Computed values

At the r2SCAN+D3(BJ) level, Ba3SrNb2O9 (space group P-3m1) shows a volume of 15.5 Å³/atom. Measurements on Ba3SrNb2O9 (P63/mmc) find a volume of 16.33 Å³/atom (diffraction).
At the PBEsol level, Ag2CdZn3AlGaS8 (space group P1) shows a volume of 20.7 Å³/atom.
At the r²SCAN level, Nb2Mn (space group I4/mcm) shows a volume of 16.4 Å³/atom.
According to PET-MAD-S 1.6 (machine-learned potential), TlSeS (space group P21/c) has a volume of 29.3 Å³/atom.
According to HSE12, Y2SiTe (space group C2/m) has a volume of 27.0 Å³/atom.
According to OFR2, Al (space group Fm-3m) has a volume of 15.9 Å³/atom. Experimentally, it has a volume of 16.60 Å³/atom (diffraction).
According to LDA, CrSnGe (space group I4mm) has a volume of 15.6 Å³/atom.
According to r2SCAN+rVV10, Zr4Sc2C3 (space group C2/m) has a volume of 17.2 Å³/atom.
At the LDA level, AgAuIn2 (space group P4/mmm) (under 10 GPa pressure) shows a volume of 17.7 Å³/atom.
At the r²SCAN level, Ti4Zn (space group I4/mmm) shows a volume of 16.6 Å³/atom.
According to MS-B86bl, MgPd5Se (space group P4/mmm) has a volume of 15.8 Å³/atom.
According to vdW-DF3-opt1, K2AgSb (space group Cmcm) has a volume of 32.6 Å³/atom. In the lab, K2AgSb (C2221) shows a volume of 33.97 Å³/atom (diffraction).
At the r²SCAN level, Ag2CdSnS3Se (space group Cm) shows a volume of 25.4 Å³/atom.
According to r2SCAN+D3(BJ), HfSn4S6Se4 (space group P3m1) (+1.5% biaxial strain in the (0001) plane) has a volume of 24.5 Å³/atom.
At the PBEsol level, RuNiGe (space group P4/nmm) shows a volume of 12.8 Å³/atom.
According to BEEF-vdW, SrAg2GaZn (space group Imm2) has a volume of 23.5 Å³/atom.